First-principles data

In experiments on PdGe (Pnma), the volume is 15.75 Å³/atom (diffraction). When MnP-type PdGe is calculated with DFT-r2SCAN, the volume is 16.1 Å³ per atom. When the (100) LaRu2Al10 surface [Cmcm, no. 63] is calculated with DFT-r2SCAN, the surface energy γ is 1.36 J/m2. When AgAl3Sb2Te2 [P-4m2, no. 115] is calculated with r²SCAN+rVV10, the calculated electronic band gap is 1.26 eV. We ran DFT-r2SCAN on BaCaFeN2 [C2/m, no. 12] and found that its calculated density is 4.41 g/cm³, its energy relative to the most stable decomposition products is 35 meV per atom and its atomization energy per atom is 4.43 eV per atom. We ran r²SCAN+rVV10 on LiAlTe2 [I-42d] and found that its lattice contribution to the thermal conductivity at 300 K, maximized over direction (Boltzmann equation, r2SCAN functional) is 7.56 W/m·K. When CaAgPO4 [Cmcm, no. 63] is calculated with DFT-r2SCAN, the net spin moment is 0.00 Bohr magnetons per atom. When ZnBe3Te4 [R3m, no. 160] is calculated with DFT-HSE06, the calculated electronic band gap is 2.49 eV. When Ba2HoTaO6 [I4/m, no. 87] (gap: HSE06, wavelength: 589, thickness: 500) is calculated with r²SCAN with independent particles and HSE06's gap, where absorption reaches 1 per μm, the photon energy at α = 1 × 10⁴ cm⁻¹ is 5.23 eV. We ran HSE06+D3 on GeAs2Se4 [R-3m, no. 166] and found that its net spin moment is 0.00 Bohr magnetons per atom. When Tm2Fe17C3 [R-3m, no. 166] is calculated with DFT-r2SCAN, the modulus of rigidity is 82 GPa and the tensile modulus is 210 GPa. We ran DFT-r2SCAN on Ta3WB4 [Amm2] and found that its compression modulus is 315 GPa. When AlTaO4 [C2/m] is calculated with DFT-PBEsol, the calculated min. direct gap is 4.46 eV and the calculated band-gap energy (incl. SOC) is 4.12 eV. When Sr5Si2N6 [C2/c, no. 15] is calculated with DFT-r2SCAN, the lattice thermal conductivity along the a axis at 300 K from the Boltzmann transport equation with r2SCAN is 1.94 W/m·K, the κ_lat,b (300 K, BTE, r2SCAN) is 1.58 W/m·K, the κph ∥ c (300 K, BTE, r2SCAN) is 1.51 W/m·K, the mean free path above which phonons carry half of the heat at 300 K (Boltzmann transport, r²SCAN) is 5.4 nm, the isotopically pure average lattice thermal conductivity at 300 K (r2SCAN, BTE) is 1.68 W/m·K and the four-phonon (4ph) share of scattering among the phonons responsible for heat transport at 300 K from the Peierls–Boltzmann equation in r2SCAN is 15.4 %. We ran DFT-r2SCAN on Cu2InSe3 [Cc, no. 9] and found that its calculated density is 5.77 g/cm³, its energy relative to the most stable decomposition products is -6 meV per atom, its atomization energy per atom is 3.41 eV per atom and its DOS at EF is 0.47 per eV per atom. When the (11-20) surface of Zr2Ir3In2 [R3m] is calculated with DFT-r2SCAN, the work function Φ is 4.22 eV. Experimentally, CdTe (F-43m) has a formation enthalpy of -100 kJ/mol (β). When zincblende CdTe [F-43m, no. 216] is calculated with HSE06+D3, the ΔHf is -0.47 eV per atom.